Formula & Space group & System & Method & Remark & Result & experiment \\
\hline
willemite-II Si3N4 & - & biaxially strained by +1.5% in the (001) plane & MACE-MPA-0+D3(BJ) (machine-learned potential) & - & volume per atom 10 Å³ per atom & unstrained Si3N4 (P63/m): volume = 10.42 Å³/atom (diffraction) \\
Au2Zn3Ga3 & R32 & - & r2SCAN & - & volume per atom 16 Å³ per atom & - \\
Mn6Ga2C & Fm-3m & - & PBEsol & - & average DOS within approximately ±0.2 eV of the Fermi level 0.674 states/eV per atom; spin polarization near the Fermi level 7.94 %; largest local spin magnetic moment μ_spin 1.864 μ_B & - \\
Cs2BaCdAs2 & I4mm & - & B1WC & doubtful: it includes the strain energy of another functional's geometry & ΔE relative to the P-4m2 configuration 11.52 meV per atom & - \\
BaTeF6 & C2 & - & WC & - & volume per atom 16 Å³ per atom & BaTeF6 (Fdd2): volume = 16.11 Å³/atom (diffraction) \\
Pb2FeBiO6 & Fm-3m & lattice fixed to that of Ba2FeBiO6 & r2SCAN & - & average nearest-neighbor distance 2.142 Å; mean distance between the lead site and the 12 closest atoms 2.938 Å & - \\
TaB & Fm-3m & lattice fixed to that of TaC & HSE06 & - & polycrystalline Poisson's ratio ν (Hill average) 0.252; isotropic aggregate VP 6.797 km/s; transverse elastic wave velocity in the polycrystal 3.917 km/s; θD from elastic constants 582.1 K & - \\
Mn5In & Cmmm & +1% [010] uniaxial strain & PBEsol & - & lattice parameter a 3.818 Å; b 10.18 Å; lattice constant c 3.812 Å; calculated density 8.731 g cm⁻³; average nearest-neighbor distance 2.418 Å; minimum first-shell distance around Mn 2.276 Å & - \\
NbAlCo & P63/mmc & - & r2SCAN & - & K0 191 GPa & - \\
FeNi5 & Cmmm & - & PET-OMat-S (machine-learned potential) & - & K0 185 GPa & - \\
CsKI2O6 & Pm & biaxially strained by +0.75% in the (001) plane & r2SCAN & - & directional harmonic mean hole mass ⟨1/mh*⟩⁻¹ 0.858 m₀; energy relative to the unstrained structure 0.177 meV per atom; average in-plane stress (tensile positive) 0.407 GPa & - \\
Rb2YBiS4 & P2/m & - & PET-OMAD-S (machine-learned potential) & - & K0 43 GPa & - \\
WTiO4 & I4_1md & biaxially strained by +1.6% in the (001) plane & r2SCAN & - & calculated E_gap 0.0 eV & - \\
VO2 & C2/m & on the lattice of MnO2 & PBEsol & - & average DOS within approximately ±0.2 eV of the Fermi level 0.444 states/eV per atom; spin polarization near the Fermi level 94.91 %; largest local spin magnetic moment μ_spin 1.000 μ_B & - \\
Pd2AlGe & P2_1/c & - & PBEsol & - & K0 141 GPa & - \\
RbMnVF6 & P312 & - & MACE-MPA-0 (machine-learned potential) & - & volume per atom 19 Å³ per atom & - \\